{"compound": "Rb2PdTe2", "space_group": "Immm", "system": "-1.5% biaxial strain in the (001) plane", "method": "AM05", "theoretical smallest direct gap [eV]": 1.327}
{"compound": "MgZnO₂", "space_group": "P3m1", "system": "(11-20) in-plane biaxial strain of +3%", "measured": "MgZnO2 (alloy, P63mc): band gap = 4.5 eV (film)", "method": "HSE06@PBE", "theoretical smallest direct gap [eV]": 3.321}
{"compound": "GaBAsP", "space_group": "R3m", "method": "GW (G0W0@PBE)", "theoretical smallest direct gap [eV]": 1.985}
{"compound": "rock-salt PbSe", "space_group": "Fm-3m", "system": "+3% uniaxial strain along [110]", "measured": "unstrained PbSe (rocksalt, Fm-3m): smallest direct gap = 0.29 eV (300 K, direct)", "method": "r2SCAN+rVV10", "theoretical smallest direct gap [eV]": 0.569}
{"compound": "rutile titania", "space_group": "P4₂/mnm", "system": "ε = -2.4% along [001], all other strain components zero", "measured": "unstrained TiO2 (rutile, P42/mnm): smallest direct gap = 3.2 eV", "method": "GW (G0W0@PBE)", "theoretical smallest direct gap [eV]": 3.203}
{"compound": "MgCdW₂O₈", "space_group": "P2", "system": "ε_[001] = +3.6%, uniaxial", "method": "MS2", "theoretical smallest direct gap [eV]": 3.239}
{"compound": "InGaAl₂Sb₄", "space_group": "P3m1", "method": "DFT-HSE06", "theoretical smallest direct gap [eV]": 0.510}
{"compound": "Sc₂ZnSiO₆", "space_group": "P2₁/c", "method": "DFT-PBEsol", "theoretical smallest direct gap [eV]": 4.307}
{"compound": "cubic cesium lead trifluoride", "space_group": "Pm-3m", "method": "DFT-HSE06", "theoretical smallest direct gap [eV]": 3.791}
{"compound": "LaCu₂AlO₄", "space_group": "C2/m", "method": "DFT-PBEsol", "theoretical smallest direct gap [eV]": 1.622}
{"compound": "layered hexagonal scandium mononitride", "measured": "ScN (rock-salt, Fm-3m): smallest direct gap = 2.1 eV", "method": "GW (G0W0@PBE)", "theoretical smallest direct gap [eV]": 2.229}
{"compound": "CdMg₂O₃", "space_group": "I-4m2", "method": "HSE06@PBE", "theoretical smallest direct gap [eV]": 2.868}
{"compound": "GeSi₃O₈", "space_group": "C2", "system": "lattice parameters set to SnSi₃O₈ values", "method": "DFT-HSE06", "theoretical smallest direct gap [eV]": 6.518}
{"compound": "W3MoO12", "space_group": "Pmm2", "system": "-2.4% biaxial strain in the (001) plane, other dimensions held", "method": "HSE06@PBE", "theoretical smallest direct gap [eV]": 1.993}
{"compound": "MgGeO2", "space_group": "C2/m", "system": "at 5 GPa", "method": "HSE06@PBE", "theoretical smallest direct gap [eV]": 3.876}
{"compound": "Al₄TeSe₂S", "space_group": "P3m1", "system": "shear strain of +0.75% between the [1-100] and [0001] directions", "method": "HSEsol", "theoretical smallest direct gap [eV]": 2.023}
{"compound": "HfZr₃O₈", "space_group": "Amm2", "system": "at 5 gigapascals", "method": "DFT (LDA)", "theoretical smallest direct gap [eV]": 4.128}
{"compound": "disodium selenite", "space_group": "P321", "system": "(0001) in-plane biaxial strain of +0.75%", "method": "HSE06@PBE", "theoretical smallest direct gap [eV]": 5.704}
{"compound": "HfTi3O8", "space_group": "Cmmm", "method": "DFT-HSE06", "theoretical smallest direct gap [eV]": 3.584}
{"compound": "MgZn₅O₆", "space_group": "P-4m2", "system": "ε_[100] = +0.75%, uniaxial", "method": "DFT-PBE", "theoretical smallest direct gap [eV]": 1.018}
{"compound": "SrMnBi₂", "space_group": "I-4m2", "system": "ε_[110] = +1.5%, uniaxial", "method": "B3LYP", "remark": "doubtful: the step to a band edge, which was taken from another method's bands, may not hold here", "theoretical smallest direct gap [eV]": 1.046}
{"compound": "Ge₂SbAsTe₅", "space_group": "P3m1", "system": "(0001) in-plane biaxial strain of -0.75%", "method": "HSE06@PBE", "remark": "doubtful: the step to a band edge, which was taken from another method's bands, may not hold here", "theoretical smallest direct gap [eV]": 0.437}
{"compound": "alpha-quartz silicon dioxide", "space_group": "P3₁21", "measured": "SiO2 (P42/mnm): optical gap = 8.75 eV (single crystal, 290 K, optical absorption threshold)", "method": "PBE0@PBE", "theoretical smallest direct gap [eV]": 8.745}
{"compound": "tetragonal perovskite lead titanium oxide", "system": "+1.5% equibiaxial strain in (100), other strain components zero", "method": "PBE0", "theoretical smallest direct gap [eV]": 4.399}